First-principles data

r²SCAN+rVV10 predicts that a free-standing (111) film of 5 cation layers cut from monoclinic (P21/c) Hf0.5Zr0.5O2 (Hf and Zr in alternate planes, with 1 × (3 O replaced by 2 N) on each face per 49 Å² cell) (remark: not checked against measurements; the k-mesh can miss a band edge) has a depth of the valence band maximum below the higher of the two surface vacuum levels of 6.17 eV, a surface ionization potential on the side where the vacuum level lies lower of 6.09 eV, a χ (face with higher E_vac) of 2.42 eV, an electron affinity of the surface with the lower vacuum level of 2.34 eV and a computed bandgap (counting any surface states) of 3.75 eV.
r²SCAN+rVV10 predicts that anatase TiO2 with 2 La for Ti and 1 O vacancy in 16 formula units (lowest arrangement found, stress-free, space group P1, the ideal anatase cell's axes a ≤ b) (remark: this method missed its lab check; the anatase cell is partly reconstructed; functionals give different space groups; the cell is polar, so this may be a frozen ferroelectric's response) has a polar soft-mode frequency ω_SM along a of 239 cm⁻¹, a polar soft-mode frequency ω_SM along b of 250 cm⁻¹, a soft-mode wavenumber along c of 321 cm⁻¹, a fraction of the a-axis ionic permittivity due to the soft mode of 0.15, a soft-mode fraction of the ionic dielectric tensor component ε_ion,bb of 0.13 and a relative weight of the soft mode in the phonon part of the permittivity (E ∥ c) of 0.10.
harmonic transition-state theory on optB88-vdW//rev-vdW-DF2 predicts that the reaction Co(C2H5)Cl* → Co(C2H4)Cl* + H* on Al/Co-terminated CoAl(110) (remark: the same calculation in rev-vdW-DF2 missed its lab check on barriers; the program warned about an electronic state; the barrier may be too low, as DFT didn't follow the whole path) has a base-10 logarithm of the forward reaction rate constant in s⁻¹ at 200 °C of 6.2, a base-10 logarithm of the forward reaction rate constant in s⁻¹ at 300 °C of 7.1, a base-10 logarithm of the forward reaction rate constant in s⁻¹ at 400 °C of 7.7 and a log10 k_b (s⁻¹ per site, unit coverages) at 300 °C of 4.1.
HSEsol predicts that a boron dopant on a silicon site (B_Si) in hafnon (hafnium(IV) silicate) (in its lowest form at each charge) (remark: not checked against measurements) has an acceptor ionization energy (0/−1) of 1.09 eV, a linear pressure coefficient of ε(0/-1) − E_VBM of -4 meV/GPa and a pressure coefficient of the (0/-1) transition level relative to the conduction band, as depth below the CBM of 26 meV/GPa.
CCSD(T)//ωB97X-D3(BJ) predicts that the gas-phase dissociative electron attachment e⁻ + SiF4 → SiF3⁻ + F (remark: not checked against measurements) has a thermochemical reaction threshold ΔE(0 K) of 4.71 eV.
HSE06 hybrid DFT predicts that the hydrogen–iron complex (H_i–Fe_Ga) in β-gallium sesquioxide (charge +1, spin 5/2, on the Ga site with 6 O at a mean 2.00 Å, about Cs symmetry, nucleus: Fe with 6 O at 1.92 to 2.16 Å, part of the defect and with the most spin) (remark: transition-metal guests' couplings missed their lab check; the orbital term is left out, and may be large) has a ⁵⁷Fe hyperfine principal value of smallest magnitude of -19.9 MHz, a principal value of A(⁵⁷Fe) with the middle absolute value of -20.0 MHz, a ⁵⁷Fe hyperfine A-tensor principal value (largest in magnitude) of -20.4 MHz and a core-electron contribution to the iron-57 contact hyperfine constant of -29.8 MHz.
r²SCAN+rVV10//rev-vdW-DF2 gives the (111) facet of orthorhombic iridium monosilicide in Pnma (outer planes as cut: Ir/Si2/Ir/Si at depths of 0.0/0.1/0.2/0.5 Å, axes: 5.6 × 3.3 × 6.3 Å) (remark: not checked against measurements) a workfunction of 4.97 eV. Measurements on IrSi (Pnma) find a work function of 5.08 eV (photoemission in UHV).
LAK on r²SCAN geometries predicts that an In atom (bonded to 6 O; 3.77 Å from the defect) at an O vacancy holding one H (charge -1; as H on metal; the missing O was bonded to 2 In, 1 Ga and 1 Zn; nearest metals Zn at 1.8 Å, In at 1.8 Å, Zn at 2.5 Å, In at 2.7 Å and In at 3.5 Å) in amorphous indium gallium zinc oxide with an atomic ratio of In:Ga:Zn = 4:1:1 (remark: such values missed their lab check, which had only other elements; a learned potential made the glass; it may ionize in a larger cell; metals trap two of the electrons, and in HSE06 such forms are almost never as stable as charge +1) has a quadrupole coupling constant C_Q of ¹¹⁵In of -165 MHz.
harmonic transition-state theory on rev-vdW-DF2 gives the bond scission of adsorbed BHF2 that gives BF2* and H* on molybdenum (321) (remark: this method missed its lab check on barriers) a base-10 logarithm of the forward reaction rate constant in s⁻¹ at 200 °C of 11.8, a base-10 logarithm of the forward reaction rate constant in s⁻¹ at 300 °C of 12.2, a base-10 logarithm of the forward reaction rate constant in s⁻¹ at 400 °C of 12.4, a log10 k_b (s⁻¹ per site, unit coverages) at 300 °C of 9.5 and a log10 of the reaction probability per incident gas molecule at 300 °C of 0.0.
LAK with a full core hole on r²SCAN geometries predicts that an O atom (neighbours Ga at 1.81 Å (which has 4 O), In at 2.06 Å (6 O), In at 2.30 Å (6 O); 2.9 Å from the defect) at an O vacancy (charge 0; the missing O was bonded to 1 In and 2 Ga; nearest metals Ga at 1.6 Å, In at 2.2 Å, Ga at 3.1 Å, Ga at 3.7 Å and In at 3.8 Å) in amorphous In-Ga oxide (In:Ga = 1:1) (1 eV broadening, energy scale calibrated to ZnO's measured peak) (remark: not checked against measurements; a learned potential made the glass) has a cross section at the 1st of 3 maxima in the O K-edge NEXAFS spectrum of 1.35 Mb, an oxygen K-edge photoabsorption cross section at peak 2 of 3 of 0.80 Mb and an O K-edge XANES peak cross-section (peak 3 of 3) of 0.41 Mb.
r²SCAN+rVV10 predicts that OH adsorbed on bare bixbyite Y2O3(111) (coverage 0.52 per nm², intact) has a d_min(O_ads-Y_surf) of 2.42 Å and a maximum change in O–H bond length upon adsorption of -0.012 Å.
rev-vdW-DF2 on r²SCAN+rVV10 geometries gives the reaction Si-N + CH3OH → Si-OCH3 + H-N of one molecule with one Si-N bond in hydrogenated amorphous silicon nitride (SiN:H) with 20% H (modelled as Si44N62H26) (at one 1.79 Å bond picked for a low transition state, with the attacked Si bonded to 1 H and 3 N, and the leaving N to 1 H and 2 Si at angles of 119° and 126° to the bond) (remark: barely checked against measurements; the glass is a bond-switching model; probably about 0.2 eV too low, to judge by coupled cluster on molecules) an activation barrier ΔE‡ referenced to the molecule's most stable precursor state at the bond of 0.44 eV.
transition-state theory on optB88-vdW//r²SCAN+rVV10 predicts that tetrakis(dimethylamido)hafnium adsorbed on a full inhibitor layer of aniline (bound by aniline → C6H6N* + ½ H2; 2.0 per nm²) on bare (110) face of tungsten (1.48 nm² cell, gas at 10 Pa) (remark: not checked against measurements; its electronic state is in doubt; with estimated vibrations) has a log10 of the equilibrium fractional coverage by the intact molecule at 250 °C, ignoring reactions of -5.3.
ωB97M-V//ωB97X-D3(BJ) predicts that the gas-phase dissociation SiF2(OiPr)⁻ → SiF(OiPr) + F⁻ (remark: not checked against measurements) has a dissociation energy D_0 of 3.16 eV.
RPBE//rev-vdW-DF2 predicts that the elementary step SiH3* → SiH2* + H* on Si-terminated MoSi2(10-11) (hexagonal phase) has an activation barrier relative to the adsorbed reactant of 0.00 eV.
optB88-vdW//rev-vdW-DF2 gives SiH(CH3)3(ads) on Ru(0001) (remark: the same calculation in rev-vdW-DF2 missed its lab check on binding energies) a G_ads (harmonic), 10 Pa, 200 °C of 0.59 eV, a G_ads (harmonic), 10 Pa, 300 °C of 0.81 eV and a G_ads (harmonic), 10 Pa, 400 °C of 1.03 eV.
rev-vdW-DF2 gives SiHN(C(CH3)(NCH(CH3)2))(CH(CH3)2) adsorbed on Co/Si-terminated CoSi2(110) a N-Si bond length of the adsorbed species of 1.72 Å and a Si-H bond length of the adsorbed species of 1.49 Å.
PBE0-D3(BJ)//ωB97X-D3(BJ) predicts that ion-pair production in the gas phase (e + BOCl → BO⁺ + Cl⁻ + e) (remark: not checked against measurements) has a thermochemical reaction threshold ΔE(0 K) of 14.88 eV.
DFT-LDA predicts that a MoSe2 bilayer capped with a WSe2 monolayer and stacked AbA CaC AcA from bottom to top (sites lettered from the bottom, anions in capitals, strained to a common lattice) (remark: not checked against measurements; the LDA lacks long-range dispersion) has a per-interface interlayer cohesive energy of 13.30 meV/Å².
r2SCAN meta-GGA gives an In atom (bonded to 5 O; to 4 O without the defect; 2.85 Å from the defect) at interstitial H (charge -1; as a hydroxyl; nearest metals Ga at 2.4 Å, In at 2.5 Å, Zn at 2.5 Å, In at 2.8 Å and In at 2.8 Å) in a-InGaZnO4 cooled at a rate of 270 × 10¹² K/s (remark: such values missed their lab check, which had only other elements; a learned potential made the glass; metals trap two of the electrons, and in HSE06 such forms are almost never as stable as charge +1; includes a lasting rearrangement of the glass) a quadrupole coupling constant C_Q of ¹¹⁵In of -97 MHz and an electric field gradient asymmetry parameter of 0.70.
r²SCAN with HSE06 band edges gives an interstitial tantalum atom (Ta_i) in FeSi-type ruthenium monosilicide in P2_13 (remark: an unsure finite-size correction; not converged with the cell's size; a lower state may be missing; spin-orbit coupling matters here, and is left out; less sure for a partly filled d or f shell; the guest may have taken a host atom's site; this method missed its lab check) a (+3/+1) charge transition level above the VBM of 0.39 eV and a (+3/+1) charge transition level below the CBM of 0.35 eV.
rev-vdW-DF2 on r²SCAN+rVV10 geometries gives one Ga atom on suspended single-layer 1H-MoS2 with one O substituting for S on the upper side (remark: not checked against measurements) a penetration barrier from above, relative to the landing site of 5.49 eV and a ΔE‡ for upward passage through the sheet, relative to the landing site on the lower face of 5.09 eV.
harmonic transition-state theory on RPBE//rev-vdW-DF2 gives the reaction HiPr-amd* → iPr-amd* + H* on Co(0001) (HiPr-amd: N,N'-diisopropylacetamidine, iPr-amd: N,N'-diisopropylacetamidinate) (remark: the reactant is unbound in this method, so this means little) a base-10 logarithm of the forward reaction rate constant in s⁻¹ at 200 °C of 8.5, a base-10 logarithm of the forward reaction rate constant in s⁻¹ at 300 °C of 9.4 and a base-10 logarithm of the forward reaction rate constant in s⁻¹ at 400 °C of 10.1.
r2SCAN meta-GGA predicts that a Si dangling bond (backed by two O and one Ge) near the interface of SiO2 on Ge(001) (1.1 Å into the amorphous SiO2 from interface 2, total charge +1, reaction: Si-H + H on an anion → bare Si + H2) (remark: one path at one site in one model; the bonds that change differ from those named; the same calculation in HSE06 missed its lab check) has an energy of the transition state relative to the final state of 1.24 eV.